Calculations on MgZnO2 (010) in C2/m, monoclinic (7.6 Å slab) with DFT (PBE) yield a mean nearest-neighbor separation of 2.055 angstrom, a separation of the film's two opposite outermost atomic planes of 6.066 angstrom and a minimum interatomic distance of 1.982 angstrom. With rev-vdW-DF2, we obtain for HfNbTe4 in P2/m, monoclinic a DOS near EF (about ±0.4 eV) of 0.556 states/eV per atom. With r2SCAN+D3(BJ), we obtain for a nanosheet of TaSnS4 in P2/m, monoclinic (2 ML) a calculated energy gap of 0.00 eV. With PET-OMAD-S (machine-learned potential), we obtain for the (11-20) surface of Pb3Ge2Si in P3m1 (6.8 Å film) a surface energy σ of 0.51 J m-2. Calculations on the neutral silicon vacancy (V_{Si}) (site 3 of 7) in Ge3Si7 in Cm, monoclinic (in the silicon-rich limit, using a cell of 30 atoms) with DFT (PBE) yield a formation energy E_f of 3.41 eV. Calculations on a neutral lithium interstitial (Li_{i}) in InGaAl4P6 in C222, orthorhombic (supercell size: 24 atoms, reference: pure elements) with PET-OMat-S (machine-learned potential) yield a formation energy E_f of -0.19 eV. With PET-MAD-S 1.6 (machine-learned potential), we obtain for the neutral silicon vacancy (V_{Si}) (site 3 of 3) in MoSi3C4 in P3m1, trigonal (supercell size: 32 atoms, reference: pure elements) a formation energy E_f of 5.41 eV. With DFT (PBE), we obtain for Mo3WSi8 (010) in Immm, orthorhombic (7.8 Å slab) (remark: doubtful: it includes the strain energy of another functional's geometry) a surface energy σ of 2.40 J m-2. With DFT (PBE), we obtain for PbSnSeTe (11-20) in R3m, rhombohedral (8.8 Å slab) an ionization energy of 4.54 eV. Calculations on chalcopyrite AGSe (110) in I-42d, tetragonal (6.3 Å slab) with r2SCAN meta-GGA yield an ionization energy of 5.94 eV. With SevenNet-0+D3(BJ) (machine-learned potential), we obtain for GaAl2Sb3 (010) in Imm2, orthorhombic (13.0 Å slab) a surface energy σ of 0.69 J m-2. With HSE06 hybrid DFT, we obtain for a nanosheet of In2TeS (remark: doubtful) an ionization energy of 5.48 eV. With PET-OMAD-S (machine-learned potential), we obtain for B2NP in P3m1, trigonal a softest optical mode frequency at q = 0 (negative if unstable) of 266.5 cm-1. Calculations on the neutral cobalt vacancy (V_{Co}) in FeCo2Pt in Pmmm, orthorhombic (supercell size: 32 atoms) with r2SCAN+rVV10 yield a DOS near EF (about ±0.4 eV) of 0.840 states/eV per atom, an electron spin polarization in an energy window around EF of -68.10 %, a total spin magnetic moment of the cell of 54.84 μ_B and a largest local spin magnetic moment μ_spin of 3.035 μ_B. With WC, we obtain for TaNbBi2 in Pc, monoclinic (remark: doubtful: it includes the strain energy of another functional's geometry) a mixing enthalpy with respect to I41md NbBi and I41md TaBi of -2.629 meV atom⁻¹. Calculations on a (001) film of WSi2 (about 12 Å thick, with As for the outermost Si) with SCAN yield a work function of 5.02 eV. Calculations on ZrSiC2 in P3m1, trigonal with PBE0@PBE yield a calculated width of the largest electronic gap close to EF of 2.275 eV and a calculated energy separation between the highest filled and lowest empty states of 2.275 eV. With DFT (PBE), we obtain for the neutral silicon vacancy (V_{Si}) in Cr3Si-type trimolybdenum silicide (in the silicon-rich limit, using a cell of 32 atoms) a formation energy E_f of 3.44 eV. Calculations on a vanadium atom occupying a zirconium lattice site in ZrSnS4 in P-3m1, trigonal (site fraction 1/4) with rVV10 yield a substitutional energy of 2.88 eV. With WC, we obtain for a neutral N interstitial in YScGaN3 in P3m1 (24-atom cell) (remark: doubtful) a total spin magnetic moment of the cell of 0.000 μ_B and a largest local spin magnetic moment μ_spin of 0.000 μ_B. Calculations on Pb2Mg4I11Br in Pm, monoclinic with TPSS (remark: doubtful: it includes the strain energy of another functional's geometry) yield an enthalpy of formation of -1.05 eV atom⁻¹. Calculations on the neutral germanium vacancy (V_{Ge}) (site 1 of 2) in SnSi3C2Ge2 in P3m1, trigonal (supercell size: 32 atoms) with DFT (PBEsol) (remark: doubtful) yield a DOS near EF (about ±0.4 eV) of 0.179 states/eV per atom. In experiments on AlSb (F-43m), the volume is 28.86 Å³/atom (diffraction). Calculations on AlSb in F-43m with PBE+D3 yield a volume per atom of 29.7 A^3/atom. Calculations on W5Mo2 (110) in C2/m, monoclinic (12.9 Å slab) with DFT (PBEsol) yield a DOS near EF (about ±0.2 eV) of 0.685 states/eV per atom.